Calculated properties

Within r²SCAN, NdCr(BO3)2 in R-3 is found to have an atomic volume of 10.8 A^3/atom.
Within r²SCAN, NaAgZn₄Sc₂O₈ in P3̄m1 is found to have an atomic volume of 12.3 A^3/atom.
LuCuO₃ in Pnma was studied in r2SCAN+U, where its atomic volume equals 10.9 A^3/atom.
Mn₅FeAs₄ in I222 was studied in r²SCAN, where its atomic volume equals 20.2 A^3/atom.
Within r2SCAN+rVV10, indium monoarsenide is found to have an atomic volume of 28.1 A^3/atom. In the lab, InAs (F-43m) shows a volume of 27.79 Å³/atom (diffraction).
Within r²SCAN, In₇B₆Se₆ in R3̄ is found to have an atomic volume of 26.7 A^3/atom.
K3Li2Nb5O15 in P4bm was studied in r²SCAN, where its atomic volume equals 13.0 A^3/atom.
Within r²SCAN, LaBiO4 in Cmc21 is found to have an atomic volume of 15.0 A^3/atom.
Within r²SCAN, SrRh₂Si₂ in I4/mmm is found to have an atomic volume of 18.0 A^3/atom.
mercury dibromide in I4/mmm was studied in r²SCAN, where its atomic volume equals 43.5 A^3/atom. Measurements on HgBr2 (Cmc21) find a volume of 32.73 Å³/atom (diffraction).
Mo2Ge in I4/mcm was studied in r²SCAN, where its atomic volume equals 15.3 A^3/atom.
Within r²SCAN, zinc blende magnesium selenide is found to have an atomic volume of 26.2 A^3/atom.
Within r²SCAN, ReIrSi₃ in Pbcn is found to have an atomic volume of 14.2 A^3/atom.
Within r²SCAN, barium metaniobate in Pbcn is found to have an atomic volume of 14.7 A^3/atom. In experiments on BaNb2O6 (P21/c), the volume is 13.86 Å³/atom (diffraction).
Within r²SCAN, Cu₄Ni₃MoO₈ in R3̄m is found to have an atomic volume of 11.1 A^3/atom.
delafossite CuCoO₂ in R3̄m was studied in r2SCANh, where its atomic volume equals 9.7 A^3/atom. When CuCoO2 (R-3m) is measured, the volume is 10.05 Å³/atom (diffraction).
Within r2SCAN+U, Nb11VO12 in I4/mmm is found to have an atomic volume of 12.4 A^3/atom.
ordered In₂Zr₀.₅Ti₀.₅Se₅ in P1 was studied in r2SCAN+rVV10, where its atomic volume equals 26.1 A^3/atom.
Ba₂TaMoO₆ in Fm3̄m was studied in r2SCAN+U, where its atomic volume equals 13.9 A^3/atom.
Ba₅Nb₂O₉ in I4/mmm was studied in r²SCAN, where its atomic volume equals 16.8 A^3/atom.
Within HSE, SrCd3O4 in P2/c is found to have an atomic volume of 13.9 A^3/atom.
Within HSE, CaLaNb₂O₃N₃ in Pm is found to have an atomic volume of 12.9 A^3/atom.
HfNbCN in P4/mmm was studied in r²SCAN, where its atomic volume equals 11.5 A^3/atom.
CuBTe2 in I-42d was studied in r²SCAN, where its atomic volume equals 21.6 A^3/atom.